Simulation summary

crystal & space group & lab value & functional & result \\
\hline
ZrTiAg & P4/nmm & - & r2SCAN & B$_{0}$ 110 GPa \\
LaPt$_{2}$CuGa & I-4m2 & - & r2SCAN & number of electrons in occupied 5d states per La atom 2.0; barycentre of the filled part of the La 5d band referenced to the Fermi energy -3.05 eV; number of electrons in occupied 4f states per La atom 0.2; barycentre of the filled part of the La 4f band referenced to the Fermi energy -2.38 eV; number of electrons in occupied 5d states per Pt atom 9.0; barycentre of the filled part of the Pt 5d band referenced to the Fermi energy -3.54 eV \\
Fe$_{4}$RhPd$_{4}$ & I4/mmm & - & r2SCAN & computed electronic band gap 0.00 eV \\
NaTlGa2Cl8 & No. 148 & - & r2SCAN+rVV10 & number of electrons in occupied 6s states per Tl atom 2.0; Tl 6s-band center vs. VBM (occupied states) -2.35 eV; number of electrons in occupied 6p states per Tl atom 0.6; number of electrons in occupied 4s states per Ga atom 0.8; Ga 4s-band center vs. VBM (occupied states) -7.40 eV; number of electrons in occupied 4p states per Ga atom 1.5 \\
Sc$_{3}$ZnC$_{4}$ & Immm & - & r2SCAN & DOS at the Fermi level 0.23 per eV per atom \\
ZnSnSbAs & I2$_{1}$2$_{1}$2$_{1}$ & - & r2SCAN+rVV10 & E$_{form}$ -0.14 eV/atom \\
Li4FeTeO6 & C2 & - & r2SCAN+U & N$_{v}$ at 300 K 6.4e+20 cm^-3; E(VB) − E(VB−1) in the spin channel of the valence-band maximum 2.22 eV; absolute VBM↑–VBM↓ separation 0.96 eV \\
NbPdBi & I4/mmm & - & r2SCAN & number of electrons in occupied 6p states per Bi atom 3.3; barycentre of the filled part of the Bi 6p band referenced to the Fermi energy -3.32 eV \\
cubic SrSnO$_{3}$ & Pm-3m & SrSnO3 (Pnma): band gap = 4.1 eV & r2SCAN with spin–orbit coupling & r2SCAN-calculated gap including spin-orbit effects 2.20 eV \\
BiScSbO$_{6}$ & P-31c & - & r2SCAN & hyperbolic spectral bandwidth Δ(ħω) 0.09 eV; average interband contribution to Im(ε) in the 800–2500 nm range 0.74 \\
C$_{5}$H$_{7}$N$_{3}$O$_{2}$ & P2$_{1}$/c & volume = 10.00 Å³/atom (290 K, diffraction) & r2SCAN+rVV10 & mean atomic volume 9.0 Å³/atom \\
LaBSe$_{3}$ & P2$_{1}$/c & - & r2SCAN & effective mass of electrons 2.30 m_0 \\
Sr$_{5}$Sn$_{2}$ & C2/c & - & r2SCAN & Drude plasma energy ħΩ_p 0.66 eV; Fermi velocity v$_{F}$ (rms) 1.57 ×10⁵ m/s; figure of merit ρ$_{0λ}$ 206 ×10⁻¹⁶ Ω m²; ω$_{p}$,min 0.60 eV; largest intraband plasma frequency 0.73 eV; ρ × λ (best axis) 186 ×10⁻¹⁶ Ω m² \\
LaMnN$_{3}$ & Cmcm & - & r2SCAN & magnetic moment per atom 0.00 μ_B/atom \\
Ba3P2Se8 & P-3m1 & - & r2SCAN+rVV10 & valence-band separation E$_{v1}$ − E$_{v2}$ 0.30 eV \\
Gd$_{3}$WO$_{6}$Cl$_{3}$ & P6$_{3}$/m & - & r2SCAN & distance to the convex hull 0.0 meV per atom; atomization energy per atom 6.24 eV/atom; crystal density 7.45 g cm⁻³; formation energy per atom including spin-orbit coupling -3.080 eV/atom \\